Simulation summary

According to DFT-PBEsol, Ag2SbAlTe4 in C2 (remark: doubtful: it relaxed to a cell whose proportions differ from the given one's by over 8%) has a volume of 32.9 Å³/atom.
According to DFT-r2SCAN, PtIn7 in Fm-3m has a volume of 23.3 Å³/atom.
At the CHGNet 0.3.0 (machine-learned potential) level, Na3CrO4 in I-42m shows a lowest optical phonon at the zone centre (negative if imaginary) of 77.60 cm⁻¹.
According to PET-OMAD-S (machine-learned potential), Ti2CuSb3 in P-4m2 (cell parameters taken from CuTa2Sb3) has a shear modulus (Hill average) of 41.09 GPa, a Young's modulus (Hill average) of 107.7 GPa, an elastic constant C11 of 126.1 GPa, an elastic constant C12 of 93.63 GPa, an elastic constant C13 of 69.11 GPa and an elastic constant C33 of 137.1 GPa.
According to DFT-PBEsol, PbMg3SrN4 in Cm (uniaxial [001] strain of -3%) has a volume of 14.3 Å³/atom.
At the DFT-PBEsol level, Rh6Ru2Cr in C2/m shows an elastic Debye temperature of 503.0 K.
At the DFT-r2SCAN level, Mn2PbF6 in P-31m (magnetic ordering: ferromagnetic) shows a formation energy of -2.79 eV/atom.
According to DFT-r2SCAN, Lu8AsPS4 in Amm2 (cell parameters taken from Sc8AsPS4) has a density of states within about 0.4 eV of the Fermi level of 0.430 states/eV per atom.
According to rev-vdW-DF2, HfTa2Te6 in C2/m has a calculated band gap of 0.00 eV.
According to DFT-r2SCAN, Ge5Si4C3 in Pm (under +1.8% shear between [001] and [010]) has a mean distance to the nearest neighbour of 1.990 Å, a shortest distance from C to its first shell of neighbours of 1.588 Å and a longest distance from C to its first shell of neighbours of 2.109 Å.
According to DFT-PBEsol, MnZr5Sb3 in P6_3/mcm (magnetic moments reversed on every other (0001) plane) has a magnetic moment of 0.00 μB/atom.
According to DFT-PBEsol, MnB4 (manganese tetraboride) in Pnnm (uniaxial [100] strain of +2.25%) has a magnetic moment of 0.10 μB/atom.
According to r2SCAN+D3(BJ)-ATM, 4H-germanium carbide (uniaxial [0001] strain of -3%) has a static dielectric constant of 10.3.
At the DFT-PBEsol level, Ga4Mn in Im-3m (remark: not the ground state) shows a lattice constant a of 5.511 Å, a density of 6.622 g/cm³, a mean distance to the nearest neighbour of 2.387 Å, a shortest distance from Mn to its first shell of neighbours of 2.387 Å and a longest distance from Mn to its first shell of neighbours of 2.387 Å. In experiments on it, a = 5.596 Å (cubic PtHg4 type, 300 K, powder X-ray diffraction).
At the rev-vdW-DF2 level, In4SeS3 in Cm shows a calculated smallest direct gap of 0.476 eV.
According to MACE-MPA-0 (machine-learned potential), Co3Mn2Ge in P-3m1 (P = 6 GPa) has a bulk modulus of 204 GPa.
According to MACE-MPA-0 (machine-learned potential), Ni7Hf in P-6m2 has a volume of 11.9 Å³/atom.
At the HLE17 level, MgCoIrSn in F-43m (+3% biaxial strain in the (110) plane, other dimensions held) shows a density of states within about 0.2 eV of the Fermi level of 0.488 states/eV per atom, a mean Fermi velocity of 5.779 10⁵ m/s, a spin polarisation near the Fermi level of -14.67 % and a largest spin moment on one atom of 1.453 μB.
According to DFT-PBEsol, V3Mn4Si in Pmmm has a formation energy of -0.43 eV/atom.
According to DFT-PBEsol, Mn5Ni in P-62m has a volume of 10.3 Å³/atom.
At the DFT-HSE06 level, VGa2O4 in Imma shows a magnetic moment of 0.43 μB/atom.
At the BEEF-vdW level, Mg3Au4Co in I4/mmm shows a density of states within about 0.2 eV of the Fermi level of 0.608 states/eV per atom, a spin polarisation near the Fermi level of -51.56 % and a largest spin moment on one atom of 1.703 μB.
According to DFT-PBEsol, Pd4S (tetrapalladium sulfide) in P-42_1c has a volume of 14.4 Å³/atom.
At the rVV10 level, SnZrS2Se2 in Cm shows a density of states within about 0.2 eV of the Fermi level of 0.220 states/eV per atom.
At the DFT-HSE06 level, Rh3CaSi2 in P6/mmm shows an elastic constant C33 of 334.2 GPa, an elastic constant C44 of 99.14 GPa, a Poisson's ratio (Hill average) of 0.263, a longitudinal speed of sound in a polycrystal of 6.460 km/s, a transverse speed of sound in a polycrystal of 3.662 km/s and an elastic Debye temperature of 481.0 K.
At the SCAN level, Ag6Si2O7 in P2/c (remark: doubtful: the cell may not be fully relaxed) shows an onset of strong absorption (10 per μm) of 2.116 eV, a reflectance at 589 nm of 19.31 % and an extinction coefficient at 589 nm of 0.464.
According to DFT-PBEsol, MoZr5N5 in C2/m has a volume of 12.5 Å³/atom.
According to DFT-r2SCAN, AlGaPd2Sr in I-4m2 has a volume of 20.2 Å³/atom.
At the DFT-PBEsol level, Pb3SnCo8Mn4 in Pm-3m (under uniaxial strain of +1.6% in the [001] direction, other dimensions fixed) shows a mean distance to the nearest neighbour of 2.584 Å, a shortest distance from Co to its first shell of neighbours of 2.564 Å and a longest distance from Co to its first shell of neighbours of 3.084 Å.
According to r2SCAN+D3(BJ), Al2Ga2Se3S in P3m1 (P = 3 GPa) has a change in volume of -7.255 %.
According to DFT-HSE06, RuMo2Nb3 in Cmmm has a density of states within about 0.4 eV of the Fermi level of 0.432 states/eV per atom.
At the WC level, LiCu3 in Pm-3m (on the lattice of AuCu3) shows a bulk modulus of 56 GPa.